Simulation summary

monoclinic Fe2GaP (space group P2_1, #4) by PBEsol -> magnetization M 0.50 μB per atom
rhombohedral CdCoSe2 (space group R3m, #160) by r²SCAN -> magnetization M 0.74 μB per atom
tetragonal Re3Mn3In2C2 (space group P-4m2, #115), -4.5% biaxial strain parallel to (001) by SCAN (remark: not the ground state) -> magnetization M 0.85 μB per atom
MnCoS2 (space group R-3m), -1% uniaxial strain along [0001] by TPSS -> magnetization M 1.39 μB per atom
tetragonal CeAg2Ge2 (space group I4/mmm, #139) by AM05 -> magnetization M 0.15 μB per atom; vs experimental value: saturation moment per atom 0.32 μB (in a saturating field, along a, 2 K, SQUID magnetisation at 70 kOe along [100])
Fe7Co4Ni3 (space group P4/mmm) by PBEsol -> magnetization M 1.99 μB per atom
tetragonal Fe2Pt3Pd3 (space group P4mm, #99), using the Fe2Pt3Ni3 cell parameters by PBE -> magnetization M 1.01 μB per atom
trigonal MnVAsSb (space group P3m1, #156), at p = 6 GPa by PBEsol -> magnetization M 0.75 μB per atom